First-principles data

Crystal; Space group; Method; Volume [Å³ per atom]; measured
monoclinic AgSbTe; #11; r2SCAN+rVV10; 29; -
orthorhombic LaY2Fe4Rh2GeSi5; #63; r2SCAN; 17; -
trigonal CoNiAl3; #156; r2SCAN; 13; -
BaCu; P63/mmc; r2SCAN; 36; -
monoclinic WIr3Si4; #12; r2SCAN; 14; -
orthorhombic Ta3BC2; #63; r2SCAN; 11; -
tetragonal Hg3Bi2P4; #123; r2SCAN+rVV10; 24; -
monoclinic AgCrVO4; #11; r2SCAN+U; 11; -
Fe9Sn; R-3m; r2SCAN; 13; -
tetragonal FeCr2O4; -; r2SCAN+U; 11; FeCr2O4 (Fd-3m): volume = 10.50 Å³/atom (diffraction)
IrAsO5; P-1; r2SCAN+rVV10; 10; -
triclinic ZrC2O5; #2; r2SCAN+rVV10; 12; -